First-principles data

Within r²SCAN, Zr4IrBi2 (space group I4/mcm, #140) is found to have a volume of 24 Å³/atom. SrMnO2 (space group P63mc, #186) was studied in r²SCAN, where its volume equals 15 Å³/atom. Within r²SCAN, MoOs3Si2 (space group P4/mmm, #123) is found to have a volume of 13 Å³/atom. Within r²SCAN, GdScIr4 (space group F-43m) is found to have a volume of 17 Å³/atom. Within r²SCAN, BaAuIn3 (space group I4mm, #107) is found to have a volume of 28 Å³/atom. Within r2SCAN+rVV10, Cr2SI3 (space group Ima2, #46) is found to have a volume of 28 Å³/atom. Mg2ZnBeS4 (space group I-4, #82) was studied in r²SCAN, where its volume equals 20 Å³/atom. Within r2SCAN+U, KCoSnO4 (space group P2/c, #13) is found to have a volume of 14 Å³/atom. Within GGA-PBE, CaIr2B2 (space group I4/mmm, #139) is found to have a volume of 15 Å³/atom. As measured, CaIr2B2 (Fddd) has a volume of 14.59 Å³/atom (diffraction). K3Mo4O12 (space group P4/mmm, #123) was studied in r²SCAN, where its volume equals 12 Å³/atom. TaCoC (space group Pnma, #62) was studied in r²SCAN, where its volume equals 10 Å³/atom. Within r2SCAN+rVV10, SrNiN (space group Cmcm, #63) is found to have a volume of 18 Å³/atom.